1. Ag12Zn11In12OsSe36 (Cm, no. 8): r2SCAN+rVV10 calculated band gap 0.00 eV
2. CsWN2 (cesium tungsten nitride) (Fd-3m, no. 227): r2SCANh calculated band gap 0.00 eV
3. CdSc2Se4 (Fd-3m): G0W0 with spin-orbit coupling calculated band gap 1.71 eV
4. Mg15HgB144N16 (R3m, no. 160): HSE06 calculated band gap 2.09 eV
5. Zn2InPN4 (Pc, no. 7): r2SCAN+rVV10 calculated band gap 1.99 eV
6. MnFeAl2 intermetallic (P4/mmm, no. 123), non-spin-polarized: r2SCAN calculated band gap 0.00 eV
7. perovskite YRuO3: r2SCANh calculated band gap 1.38 eV; vs experiment: band gap = 0.07 eV (temperature dependence of resistivity)
8. Na3La9O3(BO3)8 (P-62m, no. 189): DD-RSH-CAM with spin-orbit coupling calculated band gap 7.35 eV
9. Ba3Si4P6 (P21/m, no. 11): HSE06 calculated band gap 1.07 eV
10. SrY7Cr8Te8O48 (P-1): r2SCAN+U calculated band gap 0.00 eV
11. Nd3NSe3 (Pnma, no. 62): HSE06 (remark: 4f levels left out) calculated band gap 1.73 eV
12. Bi2(SeO3)2(SeO4) (C2/c): r2SCAN calculated band gap 4.03 eV
13. hcp Tc (P63/mmc): r2SCAN calculated band gap 0.00 eV; vs experiment: band gap = 0 eV (hcp, a metal, no gap)
14. MgCo16Ge7O32 (Cm, no. 8): HSE06 calculated band gap 1.45 eV
15. HgS2O7 (P21/c, no. 14): HSE06 calculated band gap 4.62 eV
16. PdZnIn intermetallic (Pnma, no. 62): r2SCAN calculated band gap 0.00 eV